Within GGA-PBEsol, CuCoSnS₄ (Imma, no. 74) is found to have a Debye temperature from elastic constants of 397.4 K.

Within mBJ, GaAl₃BN₅ (R3m, no. 160) is found to have an orientationally averaged effective hole mass (harmonic average) of 0.771 m_e.

CdZn₃SnO₆ (R3m, no. 160) was studied in SevenNet-0 (machine-learned potential), where its mean atomic volume equals 13.2 Å^3/atom.

MnPt₇ (I4/mmm, no. 139) (+2.25% uniaxial strain along [001], other dimensions held) was studied in SOGGA11, where its average DOS within approximately ±0.4 eV of the Fermi level equals 1.141 states/eV per atom and its max. atomic spin moment ms equals 3.890 μ_B.

In the lab, MnAl (τ, P4/mmm) shows an ordered moment of 1.94 μB (for Mn). manganese aluminum (P4/mmm, no. 123) was studied in WC, where its average DOS within approximately ±0.2 eV of the Fermi level equals 0.538 states/eV per atom, its average vF equals 4.695 10⁵ m/s, its spin polarization P close to the Fermi level equals -39.07 % and its max. atomic spin moment ms equals 2.190 μ_B.

TiZnGa (P6₃/mmc, no. 194) was studied in MACE-MPA-0 (machine-learned potential), where its lowest zone-center optical phonon frequency (negative if imaginary) equals 43.38 1/cm.

Within HSE06 hybrid DFT, Pb₂ZnHgTe₄ (P2/m, no. 10) (at 1.5 GPa) is found to have an average DOS within approximately ±0.2 eV of the Fermi level of 0.143 states/eV per atom.

MoRuCo (Amm2, no. 38) was studied in DFT-LDA, where its average DOS within approximately ±0.2 eV of the Fermi level equals 1.006 states/eV per atom.

Within PET-OMat-S (machine-learned potential), AlBiTe (Pnma, no. 62) (remark: doubtful: it relaxed to a cell whose proportions differ from the given one's by over 8%) is found to have a mean atomic volume of 33.8 Å^3/atom.

Within PET-OMAD-S (machine-learned potential), LaYSbBi (R3m) is found to have a Hill shear modulus of 19.83 GPa, a polycrystalline Young's modulus (Hill) of 52.82 GPa, an elastic modulus C11 of 77.16 GPa, an elastic modulus C12 of 32.19 GPa, an elastic modulus C13 of 45.77 GPa and an elastic modulus C33 of 69.05 GPa.

TiS3 (P21/m) (+1.5% shear strain between [010] and [001]) was studied in MACE-MPA-0+D3(BJ) (machine-learned potential) (remark: doubtful), where its strain energy equals 0.316 meV atom⁻¹ and its σ_shear equals 0.393 GPa.

La₂Mg₆SiGe (Amm2, no. 38) was studied in PET-OMat-S (machine-learned potential), where its formation energy equals -0.31 eV atom⁻¹.

Pb₂TiBiSe₆ (R3̄, no. 148) was studied in HSE06 hybrid DFT, where its average DOS within approximately ±0.2 eV of the Fermi level equals 0.405 states/eV per atom.

Within MACE-MPA-0 (machine-learned potential), Ti₃S₅ (C2/c, no. 15) is found to have a mean atomic volume of 18.2 Å^3/atom.

Ni₇Ga (I4/mmm, no. 139) was studied in r2SCAN meta-GGA (remark: doubtful), where its elastic modulus C44 equals 131.6 GPa, its isotropic Poisson ratio (VRH) equals 0.301, its vL (polycrystal) equals 6.002 km/s, its polycrystalline transverse sound velocity equals 3.201 km/s and its Debye temperature from elastic constants equals 481.6 K.

TiNb2CrN4 (R3m) was studied in GGA-PBEsol, where its theoretical band-gap energy equals 0.00 eV.

Within r2SCAN+D3(BJ), C₆H₁₄N₄O₆ (P2₁/c, no. 14) (+1.5% biaxial strain in the (100) plane) (remark: doubtful) is found to have a conduction-band effective mass of 7.51 m_e.

Within PET-MAD-S 1.6 (machine-learned potential), K₄Na₂PBi (P6̄m2, no. 187) is found to have a mean atomic volume of 34.9 Å^3/atom.

Experimentally, LiO (P63/mmc) has a volume of 8.37 Å³/atom (diffraction). hexagonal lithium peroxide (P6₃/mmc, no. 194) was studied in MS1, where its mean atomic volume equals 7.9 Å^3/atom.

Within HSE06 hybrid DFT, Ga2Te5 (I4/m) (+2% uniaxial strain along [100]) (remark: doubtful) is found to have a conduction-band effective mass of 0.21 m_e.

Within HSE06 hybrid DFT, NaAg2TlSe2 (P-3m1) is found to have a theoretical lowest direct bandgap of 0.717 eV.

Within DFT-LDA, tetragonal SrZrO3 (I4/mcm) (at 12 GPa) is found to have a conduction-band effective mass of 0.72 m_e.

Within HSE06 hybrid DFT, GaAl3P2Sb2 (Amm2) (-2% uniaxial strain along [001]) is found to have a distance from P to its farthest first-shell neighbor of 2.434 Å and an average lateral strain of 0.648 %.

ScV₂Ga₄ (I4/mmm, no. 139) was studied in GGA-PBEsol, where its bulk elastic modulus equals 133 GPa.